Within DFT (r2SCAN), NaScTe2 in I4/mcm (at 1 GPa) is found to have a lattice constant a of 8.126 Å, a lattice constant c of 7.386 Å, a density of 4.401 g/cm³, a mean distance to the nearest neighbour of 2.978 Å and a mean distance from the Sc site to its 4 nearest neighbours of 2.804 Å.
Within DFT (PBE), tetragonal Al2CoGeNi2 in P4mm, no. 99 is found to have a lattice constant a of 2.907 Å, a lattice constant c of 8.672 Å, a density of 6.864 g/cm³, a mean distance to the nearest neighbour of 2.498 Å, a shortest distance from Ni to its first shell of neighbours of 2.505 Å and a longest distance from Ni to its first shell of neighbours of 2.916 Å.
When MgSiN2 (Pna21) is measured, a = 5.272, b = 6.473, c = 4.986 Å (300 K, time-of-flight neutron powder diffraction, on the paper's own axes). When unstrained MgSiN2 (Pna21) is measured, the density is 3.12 g/cm³ (X-ray density, X-ray powder diffraction). Within DFT (PBE), orthorhombic MgSiN2 in Pna21 (+1% biaxial strain in the (010) plane) is found to have a lattice constant a of 5.362 Å, a lattice constant b of 6.443 Å, a lattice constant c of 5.077 Å, a density of 3.045 g/cm³, a mean distance to the nearest neighbour of 1.841 Å and a shortest distance from N to its first shell of neighbours of 1.749 Å.
As measured, WO3 (P4/nmm) has a = 5.303, c = 3.935 Å (diffraction). As measured, WO3 (monoclinic, P21/c) has a density of 7.2 g/cm³. Within DFT (PBEsol), tetragonal tungstic oxide in P4/nmm, no. 129 is found to have a lattice constant a of 5.338 Å, a lattice constant c of 3.914 Å, a density of 6.905 g/cm³, a mean distance to the nearest neighbour of 1.837 Å, a shortest distance from O to its first shell of neighbours of 1.772 Å and a longest distance from O to its first shell of neighbours of 1.901 Å.
Within DFT (PBE), cubic Al2NiRu in Fm-3m, no. 225 is found to have a lattice constant a of 5.898 Å, a density of 6.921 g/cm³ and a mean distance to the nearest neighbour of 2.554 Å.
Within PBE+U, orthorhombic AsFeO4Rb in Pna2_1, no. 33 is found to have a lattice constant a of 9.290 Å, a lattice constant b of 9.681 Å and a lattice constant c of 5.683 Å.
Experiment gives Ta (Im-3m) a = 3.3 Å (cubic) and a density of 16600 kg/m³, or 16.6 g/cm³ (at STP). Within DFT (PBE), body-centered cubic tantalum metal is found to have a lattice constant a of 3.320 Å, a density of 16.43 g/cm³ and a mean distance to the nearest neighbour of 2.875 Å.
Within DFT (PBEsol), tetragonal Co7Mn in P4/mmm, no. 123 (+1.2% biaxial strain parallel to (001)) is found to have a lattice constant a of 3.510 Å, a lattice constant c of 6.839 Å, a density of 9.215 g/cm³, a mean distance to the nearest neighbour of 2.448 Å, a shortest distance from Co to its first shell of neighbours of 2.446 Å and a longest distance from Co to its first shell of neighbours of 2.482 Å.
rhombohedral MoReS4 in R3m, no. 160 (under 4.5 GPa) was studied in PBE+D3(BJ), where its lattice constant a equals 3.101 Å, its lattice constant c equals 34.43 Å, its density equals 7.132 g/cm³, its mean distance to the nearest neighbour equals 2.385 Å, its shortest distance from S to its first shell of neighbours equals 2.377 Å and its longest distance from S to its first shell of neighbours equals 2.403 Å.
When Ag (Fm-3m) at ambient pressure is measured, the density is 10.5 g/cm³ (bulk). When Ag (fcc, Fm-3m) is measured, a = 4.09 Å (in calcined multiphase oxide composite powder, XRD Rietveld refinement). Within DFT (PBEsol), Ag in Fm-3m (at 3 GPa) is found to have a lattice constant a of 4.019 Å, a density of 11.03 g/cm³, a mean distance to the nearest neighbour of 2.842 Å, a shortest distance from Ag to its first shell of neighbours of 2.842 Å, a longest distance from Ag to its first shell of neighbours of 2.842 Å and a change in volume of -2.336 %.
hexagonal HfN2Ta in P-6m2, no. 187 (+1.5% [0001] uniaxial strain) was studied in DFT (PBEsol), where its lattice constant a equals 3.007 Å, its lattice constant c equals 5.590 Å, its density equals 14.70 g/cm³, its mean distance to the nearest neighbour equals 2.214 Å, its shortest distance from N to its first shell of neighbours equals 2.199 Å and its longest distance from N to its first shell of neighbours equals 2.259 Å.
As measured, unstrained BiCuP2Se6 (P-31c) has a = 6.541, c = 13.263 Å (single crystal, 293 K, single-crystal X-ray diffraction). trigonal BiCuP2Se6 in P-31c, no. 163 (-0.75% [11-20] uniaxial strain) was studied in PBE+D3(BJ), where its lattice constant a equals 6.527 Å, its lattice constant c equals 12.95 Å, its density equals 5.651 g/cm³, its mean distance to the nearest neighbour equals 2.329 Å, its shortest distance from P to its first shell of neighbours equals 2.212 Å and its longest distance from P to its first shell of neighbours equals 2.270 Å.